Simulation summary

At the GW (G0W0@PBE) level, rock salt barium selenide (space group Fm-3m) (-1% biaxial strain in the (001) plane) shows a theoretical minimum direct band gap of 3.194 eV. Measurements on unstrained BaSe (NaCl type, Fm-3m) find a smallest direct gap of 3.66 eV (single crystal, 2 K, direct gap at X point).
At the revPBE+D3(BJ) level, rock salt magnesium sulphide (+3% uniaxial strain along [001]) shows a theoretical minimum direct band gap of 4.009 eV.
According to GGA-PBE, rock-salt CaSe (space group Fm-3m) has a theoretical minimum direct band gap of 2.987 eV. In the lab, it shows a smallest direct gap of 4.9 eV (NaCl type, single crystal, 2 K, direct gap at X point).
According to RPBE, lithium arsenide (space group P6_3/mmc) (+3% uniaxial strain along [0001]) has a theoretical minimum direct band gap of 1.369 eV.
At the PBE0@PBE level, rock salt rubidium iodide (space group Fm-3m) shows a theoretical minimum direct band gap of 5.617 eV. In the lab, it shows an optical gap of 5.7 eV (lowest absorption peak).
According to revPBE+D3(BJ), cubic cadmium selenide (space group F-43m) has a theoretical minimum direct band gap of 0.825 eV. Measurements on it find a band gap of 1.7 eV (zincblende, 300 K).
At the GW (G0W0@PBE) level, Be2C (space group Fm-3m) (at 20 GPa) shows a theoretical minimum direct band gap of 5.512 eV.
At the GW (G0W0@PBE) level, layered LiRhO2 shows a theoretical minimum direct band gap of 2.682 eV.
According to HSE, Cu2SiO3 (space group Cmc2_1) has a theoretical minimum direct band gap of 3.220 eV.
According to rev-vdW-DF2, ScCuS2 (space group P3m1) (+0.8% uniaxial strain along [0001]) has a theoretical minimum direct band gap of 1.533 eV. In experiments on unstrained ScCuS2 (P3m1), the smallest direct gap is 2.3 eV (optical absorption).
According to GGA-PBEsol, GaSc3N4 (space group R-3m) has a theoretical minimum direct band gap of 1.483 eV.
According to HSE06@PBE, wurtzite ZnTe (space group P63mc) (at 1.5 GPa) has a theoretical minimum direct band gap of 2.384 eV. When ZnTe (P63mc) is measured, the band gap is 2.3 eV (nanostructure, micro-photoluminescence of single nanowires at room temperature).